Calculated properties

Compound & Symmetry & System & Functional & Remark & Result & lab value \\
\hline
tetragonal CsKMnF2Cl4 & No. 119 & - & DD-r2SCANH & - & magnetic moment 0.3 μB per atom & - \\
orthorhombic BaAl & No. 63 & - & r2SCAN & - & formation energy -0.2 eV per atom & - \\
HfSn2 & Cmcm & - & MACE-MPA-0 (machine-learned potential) & without LO-TO splitting & highest zone-center phonon 176 cm⁻¹ & - \\
hexagonal Cd3SeC3 & No. 187 & - & revTPSS & - & density of states within about 0.2 eV of the Fermi level 0.317 states/eV per atom & - \\
orthorhombic potassium metaniobate & No. 38 & sheared by +1.12% between the [001] and [100] axes & r2SCAN+D3(BJ)-ATM & without LO-TO splitting & highest zone-center phonon 601 cm⁻¹ & unstrained KNbO3 (orthorhombic perovskite, Amm2): highest zone-centre phonon 600 cm⁻¹ (ceramic, 300 K, Raman) \\
triclinic AgCuCdSnSeS3 & No. 1 & biaxial ε∥ = -3%, (010) plane & r2SCAN+D3(BJ)-ATM & - & calculated smallest direct gap 0.371 eV & - \\
tetragonal Ti3Pt2Al & No. 123 & - & PET-OMat-S (machine-learned potential) & - & elastic constant C44 101.0 GPa; Poisson's ratio (Hill average) 0.286; longitudinal speed of sound in a polycrystal 5.078 km/s; transverse speed of sound in a polycrystal 2.782 km/s; elastic Debye temperature 368.3 K & - \\
monoclinic SnPbCd2SeTe3 & No. 6 & - & LDA & - & electron effective mass 0.10 electron masses & - \\